Calculated properties

Crystal & Symmetry & Case & Method & Volume [Å³/atom] & measured \\
\hline
GeSb2Te4 & R3m & - & rVV10 & 33.3 & - \\
orthorhombic Ba2FeO3 & Immm & - & r2SCAN-L & 17.1 & - \\
tetragonal YC2 & I4/mmm & - & SOGGA & 13.3 & volume 13.95 Å³/atom (diffraction) \\
trigonal Ga3AlP2Sb2 & P3m1 & - & MS-PBEl & 24.8 & - \\
tetragonal lanthanum orthovanadate & - & - & HSE06 & 15.1 & LaVO4 (P21/c): volume 13.91 Å³/atom (diffraction) \\
trigonal TiPt2S2Se4 & P3m1 & - & r2SCAN+D3(BJ)+SOC & 21.0 & - \\
monoclinic yttrium orthoniobate & P2/c & +1.2% uniaxial strain along [100] & HISS & 12.1 & unstrained YNbO4 (C2/c): volume 12.22 Å³/atom (diffraction) \\
triclinic Ta2AgBr12 & P-1 & - & vdW-DF3-opt2 & 29.3 & - \\
B3 magnesium monoxide & - & - & rigid-ion Morse (force field) & 12.1 & MgO (Fm-3m): volume 9.33 Å³/atom (298 K, diffraction) \\
orthorhombic TiIrCu & Cmcm & at 2.5 GPa & HSEsol & 13.5 & - \\
monoclinic InBiO4 & P2/c & - & HSE06 & 12.9 & - \\
monoclinic LiAg3Ge2O6 & P21 & - & r²SCAN & 13.4 & - \\